First-principles data

| Compound | Symmetry | Case | Functional | Result | measured |
|---|---|---|---|---|---|
| GaAl2As3 | I-4m2 | +1% uniaxial strain along [001] | HSE06 | calculated energy band gap 2.07 eV | - |
| ordered Hf<sub>1.5</sub>Ti<sub>0.5</sub>Pd | P4mm, no. 99 | -2.4% biaxial strain in the (001) plane, other dimensions held | MACE-MPA-0 (machine-learned potential) | strain-induced change in total energy 20.36 meV per atom; average in-plane stress (σ<sub>xx</sub> + σ<sub>yy</sub>)/2 (tensile > 0) -7.615 GPa | - |
| L12 CrPt<sub>3</sub> | - | +2.25% biaxial strain in the (110) plane | AM05 | electronic density of states near the Fermi level (within about 0.2 eV) 1.250 states/eV per atom; mean Fermi velocity ⟨v<sub>F</sub>⟩ 2.882 10⁵ m/s; spin polarization near E<sub>F</sub> 58.72 %; largest on-site spin moment 2.707 μ_B; strain-induced change in total energy 20.79 meV per atom; average in-plane stress (σ<sub>xx</sub> + σ<sub>yy</sub>)/2 (tensile > 0) 10.16 GPa | unstrained CrPt3 (Pm-3m): ordered moment 2.88 μB (for Cr, polarized neutron diffraction) |
| Sr2MgSe3 | Immm | - | revM06 | calculated energy band gap 4.58 eV | - |